Simulation summary

hexagonal AuGaSe₂ (space group P6̄m2, no. 187); DFT-r2SCAN; DOS near EF (about ±0.4 eV) 0.588 states/eV per atom
MgCo6Ge3Si3 (space group P-6m2), +2.4% biaxial strain in the (0001) plane; DFT-PBE; strain perpendicular to the (0001) plane -0.875 %
cubic Mg₃Y₂As₄ (space group P4̄3m, no. 215), biaxial ε∥ = +1.5%, (001) plane; DFT (LDA); hole conductivity effective mass (directional harmonic mean) 0.440 m_0; strain energy per atom 3.436 meV/atom; average in-plane stress (σxx + σyy)/2 (tensile > 0) 1.299 GPa
orthorhombic Si₂N₂O (space group Cmc2₁, no. 36), ε_[100] = +2%, uniaxial; DFT-PBE; a-axis length 9.145 Å; cell parameter along the b axis 5.511 Å; unit-cell parameter c 4.882 Å; calculated density 2.704 g/cm3; average distance from each atom to its closest neighbor 1.684 Å; min. O–1NN distance 1.650 Å; vs lab value: Si2N2O (Cmc21): a = 8.871, b = 5.491, c = 4.85 Å (diffraction, on the paper's own axes); unstrained Si2N2O (sinoite, Cmc21): density = 2.84 g/cm³ (calculated density)
BaCaPb2O6 (space group P4/mmm); DFT-PBEsol; ΔEf -1.67 eV/atom
monoclinic Ru₂AlNi (space group P2/m, no. 10), at 5 GPa; DFT-PBEsol; DOS near EF (about ±0.2 eV) 1.103 states/eV per atom; mean Fermi velocity ⟨vF⟩ 2.816 10⁵ m/s
hexagonal Ir (space group P6₃/mmc, no. 194); DFT-PBEsol; V/N 14.1 A^3/atom; vs lab value: Ir (Fm-3m): volume = 14.15 Å³/atom (diffraction)
hexagonal TaWS₄ (space group P6̄m2, no. 187), at 1 GPa; rSCAN; DOS near EF (about ±0.2 eV) 0.380 states/eV per atom
trigonal ZnSiN₂ (space group P3m1, no. 156), +3.6% (0001) biaxial strain, out-of-plane dimension fixed; DFT-PBEsol; average distance from each atom to its closest neighbor 1.812 Å; min. N–1NN distance 1.672 Å; first-shell N bond distance (max.) 2.137 Å
orthorhombic Ti₃Nb₂C₂N₃ (space group Imm2, no. 44), -2.25% (001) biaxial strain, out-of-plane dimension fixed; DFT-PBEsol; DOS near EF (about ±0.2 eV) 0.369 states/eV per atom; strain energy per atom 24.82 meV/atom; average in-plane stress (σxx + σyy)/2 (tensile > 0) -18.27 GPa
monoclinic Li₂CuO₂ (space group C2/m, no. 12); DFT (LDA); V/N 9.3 A^3/atom; vs lab value: Li2CuO2 (Immm): volume = 9.62 Å³/atom (diffraction)
rhombohedral YInAlGaO₆ (space group R3, no. 146), biaxial ε∥ = +0.5%, (0001) plane; r²SCAN+D3(BJ)-ATM; V/N 10.6 A^3/atom